Simulation summary

compound & symmetry & case & functional & remark & result & expt. \\
\hline
Hg2SnGeAs4 & I-4 & - & PET-OMat-S (machine-learned potential) & - & V/N 28.2 A^3/atom & - \\
PbHfGe$_2$O$_8$ & #47 & with the lattice vectors of HfSnGe$_2$O$_8$ & DD-RSH-CAM & - & theoretical lowest direct bandgap 3.819 eV & - \\
WSi$_2$C$_3$ & #44 & +1.5% axial strain in the [001] direction & DFT-PBEsol & - & V/N 11.2 A^3/atom & - \\
SrIrFeB2 & I-4m2 & - & AM05 & doubtful: it includes the strain energy of another functional's geometry & E$_f$ -0.34 eV per atom & - \\
Sc$_4$Ca$_3$O$_9$ & #148 & - & DFT-r2SCAN & - & minimum optical phonon frequency ω$_{min}$ at the Γ point (imaginary modes negative) -218.6 cm⁻¹ & - \\
La2AgAuO6 & Pm & - & MACE-MPA-0 (machine-learned potential) & - & V/N 15.4 A^3/atom & - \\
MgHg$_2$CdTe$_4$ & #82 & - & MACE-MPA-0 (machine-learned potential) & - & E$_f$ -0.44 eV per atom & - \\
Zr$_2$B & #166 & - & DFT (LDA) & - & V/N 16.1 A^3/atom & - \\
Nb$_3$Ti$_3$Si$_4$ & #38 & - & PET-OMAD-S (machine-learned potential) & without LO-TO splitting & highest phonon wavenumber at q = 0 (without LO–TO splitting) 465 cm⁻¹ & - \\
Ga$_2$Au$_5$Cu & #139 & - & HSE03 & - & D(E) averaged from about 0.4 eV below to about 0.4 eV above E$_F$ 0.254 states/eV per atom & - \\
MoKCs$_2$BrF$_5$ & #107 & - & DFT-PBEsol & - & Voigt–Reuss–Hill shear modulus 8.25 GPa; Hill Young's modulus E$_H$ 21.79 GPa; maximum zone-centre phonon frequency ω$_{max}$ of the modelled cell 476.5 cm⁻¹; isotropic Poisson ratio (VRH) 0.320; polycrystalline longitudinal elastic wave velocity v$_l$ 2.758 km/s; polycrystalline shear wave velocity 1.419 km/s & - \\
Sn$_2$ZnBeN$_4$ & #82 & - & DFT-PBEsol & - & elastic constant C$_{13}$ 124.4 GPa; elastic constant C$_{33}$ 235.3 GPa; elastic constant C$_{44}$ 113.6 GPa; isotropic Poisson ratio (VRH) 0.283; polycrystalline longitudinal elastic wave velocity v$_l$ 6.444 km/s; polycrystalline shear wave velocity 3.542 km/s & - \\
Al$_4$Mo$_3$Nb & #6 & - & HSE12+SOC & - & theoretical E$_g$ 0.00 eV & - \\
tetragonal VLaO$_4$ & - & - & OFR2 & - & E$_f$ -3.16 eV per atom & - \\
Bi$_2$O$_3$ & #114 & - & PET-OMat-S (machine-learned potential) & - & V/N 18.7 A^3/atom & volume 16.88 Å³/atom (diffraction) \\
Al$_2$CuPt$_2$Ru & #115 & - & DFT-r2SCAN & - & phonon resistivity ρ$_{ph}$ perpendicular to c at room temperature 27.84 μΩ cm; c-axis electron-phonon resistivity at room temperature 85.55 μΩ cm; electron-phonon coupling constant λ 0.255; electron MFP at room temperature 6.088 nm & - \\
WRu5 & P-62m & - & DFT-PBEsol & - & compression modulus 343 GPa & - \\
LiSr2AgAs2 & P-6m2 & - & r2SCAN+D4 & - & V/N 24.2 A^3/atom & - \\
Ag$_3$Ni$_2$Rh & #123 & - & MACE-MPA-0 (machine-learned potential) & - & V/N 14.9 A^3/atom & - \\
Ba2CuAgCd2S5 & Cm & - & DFT-HSE06 & without LO-TO splitting & highest phonon wavenumber at q = 0 (without LO–TO splitting) 303 cm⁻¹ & - \\
Cu$_4$HfY & #123 & - & PET-OMAD-S (machine-learned potential) & - & E$_f$ -0.15 eV per atom & - \\
Rh$_2$TiGe & #139 & - & DFT-r2SCAN & - & V/N 14.1 A^3/atom & - \\
YLaRbKTe$_4$ & #10 & (001)-plane biaxial strain: -0.8% & DFT-r2SCAN & - & theoretical E$_g$ 1.77 eV & - \\
Au$_3$PtSr$_2$ & #166 & - & DFT-HSE06 & - & D(E) averaged from about 0.2 eV below to about 0.2 eV above E$_F$ 0.397 states/eV per atom & - \\